DFT results

Calculations on hexagonal Os<sub>2</sub>Pu [P6<sub>3</sub>/mmc, hexagonal] (+0.75% shear strain between [1-100] and [11-20]) with PET-OMat-S (machine-learned potential) yield an elastic strain energy of 0.140 meV atom⁻¹ and a shearing stress of 0.325 GPa.
Calculations on monoclinic Na<sub>2</sub>GeBr<sub>3</sub>Cl<sub>2</sub>I [Cm, monoclinic] with PET-OMat-S (machine-learned potential) yield a formation energy of -1.1 eV atom⁻¹.
With mBEEF, we obtain for CdAl2Te4 [P-42m] (remark: doubtful) an orientationally averaged effective hole mass (harmonic average) of 0.699 mₑ.
Calculations on tetragonal Cu<sub>4</sub>Mg<sub>2</sub>CaSr [P4/mmm, tetragonal] (+2% uniaxial strain along [100]) with r2SCAN yield a DOS near E<sub>F</sub> (about ±0.4 eV) of 0.413 states/eV per atom, an elastic strain energy of 0.830 meV atom⁻¹ and a uniaxial normal stress (compression negative) of 0.811 GPa.
With SevenNet-l3i5 (machine-learned potential), we obtain for tetragonal CoIrFe<sub>4</sub>Si<sub>2</sub> [P-4m2, tetragonal] a V/N of 11 A^3/atom.
With r2SCAN+D3(BJ), we obtain for SnV2S2Se4 [C2/m] a mean distance between the tin site and the 4 closest atoms of 2.761 angstrom.
Calculations on C2H9N11O8 [C2/c] (at 1 GPa) with HSE06+D3(BJ) yield an average electron effective mass of 4.77 mₑ.
With PBEsol+DMFT, we obtain for orthorhombic WRh<sub>2</sub>MnO<sub>8</sub> [Cmmm, orthorhombic] a max. long-lived d moment (PM state) of 3.003 μB and a largest instantaneous d-shell magnetic moment of 3.172 μB.
Calculations on Ru2Ir9Co [P4/mmm] (at 3 GPa) with PBEsol+DMFT yield a theoretical band-gap energy of 0.0 eV.
Calculations on a sheet of WMoO6 (+1% biaxial strain in its plane) with r2SCAN (remark: doubtful) yield an E<sub>vac</sub> − E<sub>VBM</sub> of 9.2 eV.
With HSE06, we obtain for tetragonal PdIrFe<sub>4</sub>Si<sub>2</sub> [P-4m2, tetragonal] a theoretical band-gap energy of 0.0 eV.
Calculations on C20H10N2 [P-1] (at 4.5 GPa) with r2SCAN+D3(BJ) yield a V/N of 8 A^3/atom. In experiments on C20H10N2 (P-1) at ambient pressure, the volume is 10.24 Å³/atom (100 K, diffraction).